* HfSi5C6 (R3): PBEsol cell volume per atom 11.1 Å^3/atom
* hexagonal TiZnGe (P-6m2): MS2 cell volume per atom 14.9 Å^3/atom
* orthorhombic BaSrCd4Ag2Zn2 (Amm2): SOGGA formation energy from the elements -0.18 eV per atom
* monoclinic Ba3SrAg4Te6 (Cm): HSE06 cell volume per atom 33.1 Å^3/atom
* monoclinic AgAlSTe (Cc): PBEsol θ_D^el 226.6 K
* monoclinic AlGa2P2Sb (Cm), +2% biaxial strain in the (100) plane, other dimensions held: AM05 energy relative to the unstrained structure 9.265 meV/atom, average in-plane normal stress (+ tensile, − compressive) 3.143 GPa
* rhombohedral BaPdO3 (R-3): LDA (remark: doubtful: it includes the strain energy of another functional's geometry) formation energy from the elements -1.74 eV per atom
* CsAgAlF6 (C2): PBEsol (remark: without LO-TO splitting) highest-frequency Γ mode without LO–TO splitting 601 cm-1
* AlB2-type VB2 (P6/mmm), -1.5% uniaxial strain along [0001]: r2SCAN lowest optical-branch frequency at the BZ center (negative for an imaginary mode) 491.6 cm-1
* TiRhCo2 (I4/mmm), at 4.5 GPa: HSE06 calculated band gap 0.00 eV
* CaTi2Ir2 (I4/mmm): PBEsol cell parameter a 4.195 Å, cell parameter along the c axis 10.79 Å, volumetric mass density 9.100 g/cc, mean nearest-neighbour (NN) spacing 2.666 Å
* rhombohedral Cd4SSe2Te (R3m), -1% biaxial strain in the (10-10) plane: MACE-MPA-0 (machine-learned potential) cell volume per atom 30.5 Å^3/atom
* orthorhombic Al3VO4Cl4 (Fmm2): rev-vdW-DF2+U (remark: doubtful) direction-averaged hole mass m_h (harmonic mean) 2.560 mₑ
* SrZnWO5 (C2/c): HSE06 lowest optical-branch frequency at the BZ center (negative for an imaginary mode) -161.6 cm-1
* tetragonal Pb6CdSe7 (I4/mmm): r2SCAN direction-averaged hole mass m_h (harmonic mean) 0.210 mₑ
* MgPdCuSi (F-43m): PBEsol formation energy from the elements -0.38 eV per atom
* rhombohedral ordered In0.5Al0.5N (R-3m): PET-OMAD-S+D3(BJ) (machine-learned potential) cell volume per atom 10.1 Å^3/atom
* rhombohedral Hf3TaN3 (R3m): r2SCAN cell volume per atom 12.9 Å^3/atom
* triclinic SrAs2Se2S2 (P1): DD-RSH-CAM calculated band gap 2.23 eV
* MnCo (P4/mmm): PBEsol cell parameter a 2.414 Å, cell parameter along the c axis 3.471 Å, volumetric mass density 9.345 g/cc, mean nearest-neighbour (NN) spacing 2.414 Å, average bond length from Mn to its 12 closest atoms 2.428 Å
* Cr2Ni5Pt (I4/mmm): r2SCAN (remark: doubtful) spin polarization ratio near the Fermi energy 71.85 %, ΔE_mix vs. Pm-3m CrPt3 and Pm-3m CrNi3 -15.34 meV/atom
* trigonal ordered Sn1.5Si1.5Pb (P3m1), -0.5% biaxial strain in the (10-10) plane: r2SCAN energy relative to the unstrained structure 0.531 meV/atom, average in-plane normal stress (+ tensile, − compressive) -0.561 GPa
* NbSn2 (I4/mcm): r2SCAN formation energy from the elements -0.08 eV per atom
* orthorhombic CaZr2TeO8 (Cmmm), -1.5% biaxial strain in the (001) plane: SevenNet-l3i5+D3(BJ) (machine-learned potential) lowest optical-branch frequency at the BZ center (negative for an imaginary mode) 62.36 cm-1
* tetragonal Ta3HfV2C6 (P4mm): PET-OMat-S (machine-learned potential) (remark: without LO-TO splitting) highest-frequency Γ mode without LO–TO splitting 721 cm-1
* trigonal ordered AlP0.5As0.5 (P3m1), -1.2% biaxial strain in the (0001) plane: PBEsol lowest optical-branch frequency at the BZ center (negative for an imaginary mode) 80.91 cm-1, directionally averaged lattice thermal conductivity κ_L at room temperature 45.81 W/mK, κ_ph(300 K) perpendicular to the c axis 50.10 W/mK, κ_L along the c axis at room temperature 37.22 W/mK, orientation-averaged phonon thermal conductivity at room temperature for isotopically pure material 45.81 W/mK
* orthorhombic ordered Hf0.2Zr0.8 (Immm), +1% biaxial strain in the (010) plane: r2SCAN+SOC DOS within ~0.2 eV of E_F 0.823 states/eV per atom, energy relative to the unstrained structure 3.035 meV/atom, average in-plane normal stress (+ tensile, − compressive) 1.995 GPa
* tetragonal ordered AlAs0.5Sb0.5 (P-4m2), -0.5% uniaxial strain along [110]: MS2 cell volume per atom 26.0 Å^3/atom
* monoclinic SrCaC4N4S4 (C2): HSE06 formation energy from the elements -0.46 eV per atom
* tetragonal LiCuGa2Se4 (I-42m), on the lattice of LiCuAl2Se4: HSE06 lowest optical-branch frequency at the BZ center (negative for an imaginary mode) 71.15 cm-1
* rock-salt CaO (Fm-3m), +3% uniaxial strain along [110]: PET-OMat-S+D3(BJ) (machine-learned potential) (remark: without LO-TO splitting) highest-frequency Γ mode without LO–TO splitting 296 cm-1 [observed: unstrained CaO (Fm-3m): highest zone-centre phonon 311 cm⁻¹]
* trigonal LaAl2SiSn (P3m1): HSE06 lowest optical-branch frequency at the BZ center (negative for an imaginary mode) 89.26 cm-1